DFT results

[HSE06] A15 V3Ir [Pm-3n], Mg substituting for V, 1 in 24: electronic density of states near the Fermi level (within about 0.4 eV) = 0.389 states/eV per atom
[HSE06] MnRhP [#189], chlorine-on-phosphorus substitution (next to 3 Mn and 6 Rh), site fraction 1/9: electronic density of states near the Fermi level (within about 0.4 eV) = 0.311 states/eV per atom, spin polarisation of the electronic states near the Fermi level = 20.01 %, total spin magnetic moment of the cell = 35.96 Bohr magnetons, largest local magnetic moment (spin contribution) = 4.239 Bohr magnetons
[r2SCAN] CrPt₄PdP [#123]: electronic density of states near the Fermi level (within about 0.4 eV) = 0.649 states/eV per atom, spin polarisation of the electronic states near the Fermi level = 68.83 %, largest local magnetic moment (spin contribution) = 3.440 Bohr magnetons
[r2SCAN] Ni₂CuAl [#139], lead-on-aluminum substitution, site fraction 1/8: electronic density of states near the Fermi level (within about 0.4 eV) = 0.390 states/eV per atom
[PBEsol+U] WAlO₄ [#65], boron-on-oxygen substitution (next to 1 Al and 2 W), 25% B substitution: electronic density of states near the Fermi level (within about 0.4 eV) = 0.211 states/eV per atom
[PBEsol] Cr₂Pd₉Sb [#123], neutral palladium monovacancy (site 2 of 4), 24 atoms per supercell: electronic density of states near the Fermi level (within about 0.4 eV) = 0.941 states/eV per atom, spin polarisation of the electronic states near the Fermi level = 50.50 %, total spin magnetic moment of the cell = 12.34 Bohr magnetons, largest local magnetic moment (spin contribution) = 3.066 Bohr magnetons
[SOGGA] Ti₂WNi [#225], molybdenum-on-titanium substitution, site fraction 1/16: electronic density of states near the Fermi level (within about 0.4 eV) = 0.719 states/eV per atom
[MS-B86bl] SrFeB [#129]: electronic density of states near the Fermi level (within about 0.4 eV) = 0.546 states/eV per atom, spin polarisation of the electronic states near the Fermi level = -31.61 %, largest local magnetic moment (spin contribution) = 0.930 Bohr magnetons
[r2SCAN] ordered In₃Se₁.₅S₂.₅ [#160], lead-on-indium substitution (next to 4 S), site fraction 1/12: electronic density of states near the Fermi level (within about 0.4 eV) = 0.279 states/eV per atom
[r2SCAN] D03-ordered Fe₃Al: electronic density of states near the Fermi level (within about 0.4 eV) = 0.754 states/eV per atom, spin polarisation of the electronic states near the Fermi level = -54.03 %, largest local magnetic moment (spin contribution) = 2.502 Bohr magnetons [experiment: ordered moment = 1.5 μB (for Fe)]
[PBEsol] TaCo₂ [#227], tin-on-cobalt substitution, site fraction 1/16: electronic density of states near the Fermi level (within about 0.4 eV) = 1.336 states/eV per atom, total spin magnetic moment of the cell = 0.000 Bohr magnetons, largest local magnetic moment (spin contribution) = 0.000 Bohr magnetons
[HSE06] Sr₂AgGa₃Ge₄ [#115], neutral gallium monovacancy (5-fold site), 30 atoms per supercell: electronic density of states near the Fermi level (within about 0.4 eV) = 0.287 states/eV per atom
[r2SCAN+rVV10+SOC] Cr3Si-type Mo₃Si, niobium-on-silicon substitution, 25% Nb substitution: electronic density of states near the Fermi level (within about 0.4 eV) = 0.524 states/eV per atom
[OFR2] L12 NbRh₃, aluminum-on-rhodium substitution, 8.33% Al substitution: electronic density of states near the Fermi level (within about 0.4 eV) = 0.537 states/eV per atom
[BEEF-vdW] La2Pt2SiGe3 [Amm2]: electronic density of states near the Fermi level (within about 0.4 eV) = 0.413 states/eV per atom
[GFN1-xTB (tight binding)] NiAs-type TiS, antimony-on-titanium substitution, site fraction 1/18: electronic density of states near the Fermi level (within about 0.4 eV) = 3.174 states/eV per atom